| formula | symmetry | case | method | result | experiment |
|---|---|---|---|---|---|
| chalcopyrite CuBSe₂ | - | - | Boltzmann equation in r2SCAN | ratio of coherence conductivity κc to total lattice thermal conductivity κL at room temperature (BTE with the r2SCAN functional) 3.00 %; κL,max/κL,min at room temperature (r2SCAN, BTE) 1.15; 300 K lattice thermal conductivity (LTC) in the lowest-κ direction from r2SCAN Boltzmann transport calculations 6.92 W m⁻¹ K⁻¹; mean phonon Γ/ω at room temperature (r2SCAN BTE) 1.40 %; orientationally averaged κ_lat at room temperature from r2SCAN 7.27 W m⁻¹ K⁻¹ | - |
| copper indium sulfide CuIn₅S₈ | F-43m, no. 216 | - | HSE06, on the structure from r2SCAN+rVV10, of the electrons alone, at long wavelengths | birefringence at the HSE06 level 0.000; refractive index from the HSE06 hybrid functional 2.593 | - |
| Th₄GeAs₃ | Pm-3m, no. 221 | - | r²SCAN | electrical resistivity at 300 K 18 uOhm cm | - |
| intermetallic NiAl₂ | Fm-3m, no. 225 | (111) surface plane, nonmagnetic calculation | r²SCAN | surface energy per unit area 1.5 J/m^2 | - |
| magnesium mercury zinc selenide Mg₂HgZnSe₄ | I-42m, no. 121 | - | r2SCAN+rVV10 | magnetization M 0.0 μB per atom | - |
| sulvanite Cu₃VS₄ | P-43m, no. 215 | - | DD-RSH-CAM with spin-orbit coupling | computed band-gap energy 2.6 eV | band gap 1.55 eV (powder, optical spectroscopy) |
| lithium strontium niobium oxide Li₂Sr₂Nb₃O₁₀ | I4/mmm, no. 139 | - | r2SCAN+rVV10, for the best-conducting or the mean polarisation | lowest plasmon energy for the most conductive or the average polarisation 1.57 eV | - |
| OsPS | P2₁/c, no. 14 | - | r²SCAN | formation enthalpy -0.6 eV per atom | - |
| potassium indium telluride KInTe₂ | I4/mcm, no. 140 | - | phonons at Γ and the response to a field (r2SCAN+rVV10) | ε_static as supplied to AMSET 10.5; effective polar phonon frequency in energy units 19 meV | - |
| NiAs₂O₆ | P-31m, no. 162 | - | r²SCAN | K0 177 GPa | - |
| beta-HfMo2O8 | C2/c | - | G0W0 with spin-orbit coupling | computed band-gap energy 4.8 eV | - |
| yttrium zirconium nitride YZr₂N₃ | I4/mmm, no. 139 | - | r²SCAN | mass density 6.78 g/cm3; E_hull (compound itself excluded from the hull) 46 meV atom⁻¹; electronic density of states at the Fermi level N(EF) 0.25 per eV per atom | - |
| manganese cobalt germanide Mn₃Co₄Ge | Im-3m, no. 229 | - | r²SCAN | maximum local magnetic moment 3.10 μ_B; saturation magnetization 1.65 T; spin polarization ratio at the Fermi energy (absolute value) 93 %; lowest energy among non-FM spin configurations, referenced to FM 80 meV per magnetic atom | - |
| NaSbI4 | P2/c | (100) surface | r2SCAN+rVV10 | ionisation energy 6.4 eV | - |
| lutetium iridium boride Lu₃Ir₇B₂ | R-3m, no. 166 | - | r²SCAN | TD-DFT reflectivity R at λ = 58.4 nm 18.2 %; TD-DFT reflectivity R at λ = 30.4 nm 3.1 %; attenuation length at a wavelength of 58.4 nm from time-dependent DFT 6.2 nm; attenuation length at a wavelength of 30.4 nm from time-dependent DFT 10.6 nm | - |
| Ca2GaPN4 | Pmn21 | - | r²SCAN | formation enthalpy -1.0 eV per atom | - |
| Ba₂GaGeN | P2₁/m, no. 11 | - | r²SCAN | formation enthalpy -0.7 eV per atom | - |
| Cd₂SeS | I-42d, no. 122 | carriers: both | PBEsol, with HSE06's band energies | hole transport lifetime τtr 21 fs; p-type Seebeck coefficient magnitude predicted by that model for 10¹⁸ carriers/cm³ 480 μV/K; ρ_acoustic/ρ_total for holes, to the nearest 5% 5 %; hole DOS effective mass from the HSE06 band structure 0.94 m0; ambipolar mobility μa 81 cm²/Vs | - |
| bismuth iron gallium oxide Bi₂FeGaO₆ | P1, no. 1 | - | PBEsol+DMFT at 600 K with no U on the anions, paramagnetic, at long wavelengths | long-wavelength refractive index from DMFT 2.40 | - |
| intermetallic Y₃Cu₂Al₇ | R-3m, no. 166 | - | r2SCAN, with independent particles | 365 nm k value of the film 3.31; film RI at 365 nm 2.42 | - |
| Ag2HgGeTeSe3 | Cm | - | r²SCAN | r2SCAN electron-phonon coupling constant λ at a doping of 0.1 holes per atom 0.38; r2SCAN ωln for hole doping of 0.1 per atom 5.1 meV; r2SCAN superconducting transition temperature from anisotropic theory with 0.1 holes per atom 0.2 K; SC transition temperature (r2SCAN, hole-doped, 0.1 h⁺/atom) 0.1 K | - |
| InGeSe₃ | R-3, no. 148 | - | MPB, on r2SCAN with the gap of HSE06 | smallest distance between the centers of two waveguides for 1550 nm light 1301 nm | - |
| intermetallic LiIr | P-6m2, no. 187 | - | r²SCAN | shear modulus G 67 GPa; Young modulus 176 GPa | - |
| Ti4MoC5 | R-3m | - | phonons alone in r2SCAN, at 300 K | electronic mean free path ℓ at room temperature from r²SCAN, with any spin–orbit coupling correction included 6.8 nm; r2SCAN electron-phonon resistivity at room temperature, SOC-corrected where applicable 37.63 uOhm cm | - |